DFT results

Within PET-OMAD-S (machine-learned potential), GaTaW2 (No. 123) is found to have an elastic stiffness coefficient c44 of 92.85 GPa, a Poisson's ratio (Voigt–Reuss–Hill average) of 0.325, an aggregate compressional wave velocity VP of 4.619 km s⁻¹, an aggregate shear-wave velocity VS of 2.354 km s⁻¹ and a Debye temperature (elastic) of 313.0 K.
Ag2HfIn (No. 225) was studied in SCAN, where its ΔHf equals -0.08 eV/atom.
Within HISS, SrRhGa (P4/nmm) (-1.5% biaxial strain in the (001) plane) is found to have an atomic volume of 23.9 A^3/atom.
Within r2SCAN+SOC, SiZn4 (No. 229) is found to have a mean density of states in a window of roughly ±0.2 eV centred on EF of 0.293 states/eV per atom.
Cu2HgPbS4 (No. 121) (+2% biaxial strain in the (001) plane, other dimensions held) was studied in r²SCAN, where its minimum optical phonon frequency ω_min at the Γ point (imaginary modes negative) equals 46.29 cm⁻¹.
Within HSE, SiSrZn (No. 194) is found to have a ΔHf of -0.45 eV/atom.
Li2TiF6 (P-31m) was studied in HSE06+BSE, where its binding energy of the lowest Q = 0 exciton equals 3.311 eV, its excitation energy of the lowest-lying bright excitonic state equals 4.482 eV and its index of refraction at 589 nm (excitons included) equals 1.669.
Within HSE, CoSb2-type IrN2 (-1.5% uniaxial strain along [100]) is found to have an a-axis lattice constant of 4.729 angstrom, a b-axis lattice constant of 4.881 angstrom, a c-axis lattice parameter of 4.846 angstrom, a density of 13.71 g/cm³, a mean nearest-neighbour distance of 1.611 angstrom and a shortest N–X distance (X in the first shell) of 1.412 angstrom.
antifluorite CMg2 was studied in RPA@r2SCAN, where its ΔHf equals 0.08 eV/atom.
GeHfS2 (No. 166) was studied in DFT-LDA, where its atomic volume equals 20.7 A^3/atom.
In6P2AsSb3 (P3m1) was studied in r²SCAN (remark: without LO-TO splitting), where its highest optical phonon frequency at Γ equals 309 cm⁻¹.
Within r²SCAN, Ca3O6W (No. 14) (+2.4% biaxial strain in the (100) plane, other dimensions held) (remark: without LO-TO splitting) is found to have a highest optical phonon frequency at Γ of 782 cm⁻¹. In the lab, unstrained Ca3O6W (P21/c) shows a highest zone-centre phonon of 811 cm⁻¹ (powder, Raman).
I2Zn (No. 164) was studied in DFT-LDA, where its calculated Eg^dir equals 2.220 eV. Experiment gives I2Zn (I41/acd) a band gap of 4.75 eV.
pyrite-type N2Si (+2.4% biaxial strain in the (001) plane) was studied in GGA-PBEsol, where its minimum optical phonon frequency ω_min at the Γ point (imaginary modes negative) equals 380.8 cm⁻¹, its relative permittivity εr (electronic contribution, averaged over directions) equals 5.722 and its directionally averaged long-wavelength refractive index equals 2.392.
Within DD-r2SCANH, Cl4I2Na2Te (No. 87) is found to have a calculated Eg^dir of 1.926 eV.
rock-salt BaO (No. 225) was studied in PET-OMAD-S (machine-learned potential) (remark: without LO-TO splitting), where its highest optical phonon frequency at Γ equals 85 cm⁻¹. In the lab, BaO (Fm-3m) shows a highest zone-centre phonon of 146 cm⁻¹ (infrared TO mode).
Within PET-MAD-S 1.6+D3(BJ) (machine-learned potential), CaHgAs (P-1) is found to have an atomic volume of 25.0 A^3/atom.
Within r²SCAN, Pb6SSe4 (No. 5) is found to have a maximum zone-centre vibrational frequency of the computational cell of 179.2 cm⁻¹ and an enthalpy of mixing ΔH_mix from the C2/m end members Pb6S5 and Pb6Se5 of 5.022 meV atom⁻¹.
Pt3B2 (R-3c) was studied in vdW-DF-C09, where its mean density of states in a window of roughly ±0.2 eV centred on EF equals 0.142 states/eV per atom.
CaLi2Se4Si (No. 82) was studied in HSE, where its ΔHf equals -1.22 eV/atom.
Within DD-PBE0, Ga2SSe2 (No. 44) is found to have a calculated Eg^dir of 2.489 eV.
NWZr (No. 74) was studied in GGA-PBEsol, where its mean density of states in a window of roughly ±0.2 eV centred on EF equals 0.426 states/eV per atom, its Hill shear modulus equals 117.0 GPa, its E_VRH equals 304.2 GPa, its directionally averaged bare plasma frequency equals 4.329 eV, its direction-averaged ρλ equals 13.77 10⁻¹⁶ Ω m² and its Poisson's ratio (Voigt–Reuss–Hill average) equals 0.300.
GeTa5 (No. 65) was studied in GGA-PBEsol, where its ΔHf equals -0.11 eV/atom.
FrO2Y (No. 194) was studied in HSE, where its minimum optical phonon frequency ω_min at the Γ point (imaginary modes negative) equals 32.60 cm⁻¹.